{"compound": "hcp Cu", "space_group": "P63/mmc", "system": "-1.6% biaxial strain in the (0001) plane", "method": "PBEsol", "density of states within about 0.2 eV of the Fermi energy [states/eV per atom]": 0.322, "average Fermi velocity [10⁵ m/s]": 10.10, "strain energy per atom [meV per atom]": 6.736, "mean in-plane stress (negative in compression) [GPa]": -5.600}
{"compound": "TiWSi4", "space_group": "Amm2, No. 38", "system": "uniaxial [001] strain of -2.4%", "method": "r2SCAN", "longest Ti bond length in the first coordination shell [Å]": 2.664, "average lateral strain [%]": 0.627}
{"compound": "Ga2NP", "space_group": "Cm, No. 8", "system": "uniaxial [001] strain of +0.5%", "method": "PBE+D3(BJ)", "atomic volume [Å³ per atom]": 16}
{"compound": "CsGaS2-mC16", "system": "ε_biax = +2.4% in the (001) plane, all other strains zero", "method": "PBE", "strain energy per atom [meV per atom]": 1.917, "mean in-plane stress (negative in compression) [GPa]": 0.532}
{"compound": "Ag8S", "space_group": "F-43m, No. 216", "method": "PBEsol", "atomic volume [Å³ per atom]": 19}
{"compound": "ZnGeN2", "space_group": "R3m", "system": "-1% uniaxial strain along [0001]", "method": "PET-OMAD-S+D3(BJ) (machine-learned potential)", "remark": "without LO-TO splitting", "highest phonon wavenumber at q = 0 (without LO–TO splitting) [1/cm]": 787, "experiment": "unstrained ZnGeN2 (Pna21): highest zone-centre phonon = 785.9 cm⁻¹ (single crystal, polarized micro-Raman)"}
{"compound": "Zn3SeTe2", "space_group": "Imm2, No. 44", "method": "HSEsol", "calculated electronic band gap [eV]": 1.9}
{"compound": "SnSi2Ge3", "space_group": "Cm, No. 8", "system": "chemically ordered, Cm", "method": "PBEsol", "energy relative to the Imm2 ordering [meV per atom]": 15.73}